Within LDA+U, NaNi2In2 (C2/m) (on the lattice of SrNi2In2) is found to have a DOS within ~0.2 eV of E_F of 0.587 states/eV per atom.
Within r2SCAN, SrCaIn2Al2Te8 (P422) is found to have a compression modulus of 26 GPa.
HfTiSn4Al6 (I-42m) was studied in PET-MAD-S 1.6 (machine-learned potential), where its mean atomic volume equals 19.8 A^3/atom.
Within PET-OMat-S (machine-learned potential), Ga2InNAs2 (P3m1) is found to have a polycrystalline shear modulus in the Voigt-Reuss-Hill approximation of 11.55 GPa, an E_Hill of 32.62 GPa, an elastic tensor component C11 of 66.98 GPa, an elastic tensor component C12 of 62.60 GPa, an elastic tensor component C13 of 43.23 GPa and an elastic tensor component C33 of 140.3 GPa.
Within HSE12s, Zr2Sn (P4/nmm) is found to have a computed bandgap of 0.00 eV.
Within PET-OMat-S (machine-learned potential), CoPd (P4/mmm) is found to have an enthalpy of formation of 0.07 eV atom⁻¹.
NiPd4In (Cmmm) (pressurized to 6 GPa) was studied in HSE06, where its DOS within ~0.2 eV of E_F equals 0.265 states/eV per atom, its spin polarisation of the electronic states near the Fermi level equals -1.86 % and its largest atomic spin magnetic moment equals 0.980 Bohr magnetons.
Within HSEsol, LiFeHfSnO6 (R3) (remark: not the ground state) is found to have a largest atomic spin magnetic moment of 4.233 Bohr magnetons.
Within r2SCAN, BaSr2Hg4 (Immm) is found to have a density of 8.003 g/cm^3, an average distance from each atom to its closest neighbor of 3.172 Å, a length of lattice vector a of 4.312 Å, a b lattice parameter of 5.032 Å, a c lattice constant of 21.32 Å and a mean radius of the first coordination shell around the mercury site of 3.024 Å.
Within rev-vdW-DF2, AgAuS2 (C2/m) (+2.25% biaxial strain parallel to (010), zero out-of-plane strain) is found to have a computed bandgap of 0.00 eV.
Sr2Pd2Ag (Immm) was studied in PBEsol, where its mean atomic volume equals 23.6 A^3/atom.
Zr2Ni2Cu (C2/c) was studied in EAM (force field), where its lowest zone-centre optic mode frequency (negative when imaginary) equals 66.15 cm-1.
V3Se4 (P-1) (+1.5% [100] uniaxial strain) was studied in PBEsol, where its mean atomic volume equals 17.2 A^3/atom. In the lab, unstrained V3Se4 (C2/m) shows a volume of 18.24 Å³/atom (diffraction).
Within optB88-vdW, PbMg7S6Se2 (P3m1) is found to have a computed smallest valence-to-conduction band gap at the same k-point of 1.878 eV.
ordered MgSe0.75S0.25 (P-43m) was studied in HSE06, where its computed bandgap equals 3.74 eV.
Within MACE-MPA-0 (machine-learned potential), Mg7Sn (P-6m2) is found to have a mean atomic volume of 23.0 A^3/atom.
Within r2SCAN, Pt2NiSn (P4/mmm) is found to have a mean atomic volume of 15.2 A^3/atom.
Within PET-OMAD-S (machine-learned potential), SrLaCu2In12 (I4/mmm) is found to have a compression modulus of 49 GPa.
A sheet of NbSe2Cl2 was studied in HSE12, where its computed smallest valence-to-conduction band gap at the same k-point equals 2.468 eV.
Cu2PbGeS2Se2 (C2) was studied in LDA, where its CBM effective mass equals 0.71 m_0.
Within PBEsol, Ga2SbP2As (Pmm2) is found to have a DOS within ~0.4 eV of E_F of 0.424 states/eV per atom.
VTi2Pt2S10 (P-3m1) (in the unit cell of VSn2Pt2S10) was studied in HSE06+D3(BJ), where its net spin moment equals 0.07 μB per atom.
Within SevenNet-l3i5 (machine-learned potential), KNp2Te6 (Immm) is found to have a lowest zone-centre optic mode frequency (negative when imaginary) of 29.49 cm-1.
Within HSE06, Li2TlCl5 (I4mm) (remark: doubtful: two programs disagree under PBEsol) is found to have a c lattice constant of 12.95 Å.